## amorphous SiN<sub>1.333</sub>, osmium atom occupying a silicon site (Os<sub>Si</sub>)
HSE results
remark: this method failed its lab check in oxides; a learned potential made the glass; often metastable
σ of ε(+2/+1) − E<sub>VBM</sub> over sites: 0.33 eV

## CaPdPt3B (space group P6/mmm)
r²SCAN results
principal EFG component V<sub>zz</sub> at the Pt site: -23.9 ×10²¹ V/m²
electric field gradient asymmetry η at the platinum nucleus: 0.58

## AuPd<sub>3</sub>Sn<sub>4</sub>Sr<sub>2</sub> (space group No. 115)
r²SCAN results
absolute value of eQV_zz/h at the gold nucleus: 55.5 MHz
highest nuclear quadrupole resonance frequency of gold: 27.7 MHz

## Br<sub>10</sub>La<sub>6</sub>Rh (space group No. 2)
r2SCAN+rVV10 results
conduction-band effective mass at 20° from [01−1]: 6.0 m0
m<sub>n</sub>* at 14° to the bc-plane normal: 11 m0
conduction-band effective mass at 15° from [011]: 20 m0

## Au<sub>2</sub>Ba<sub>6</sub>Ga (space group No. 69)
r2SCAN+rVV10 results
gallium 4p occupation number per atom: 3.3
occupied Ga 4p band centre relative to E<sub>F</sub>: -0.85 eV

## amorphous ZrO<sub>2</sub>, iron atom occupying a zirconium site (Fe<sub>Zr</sub>), averaged over sites
HSE results
remark: this method failed its lab check; a learned potential made the glass
effective on-site correlation energy U at charge -1: 2.28 eV

## GeBi<sub>2</sub>Te<sub>4</sub>/Bi<sub>2</sub>Te<sub>2</sub>Se vdW heterojunction
HSE06 with a spin-orbit shift results
calculated bandgap of Bi<sub>2</sub>Te<sub>2</sub>Se: 0.506 eV
calculated bandgap of GeBi<sub>2</sub>Te<sub>4</sub>: 0.532 eV

## BaU2S5 (space group I4/mcm)
r²SCAN results
volume: 24.5 A^3/atom
experiment: BaU2S5 (P21/c): volume = 23.27 Å³/atom (100 K, diffraction)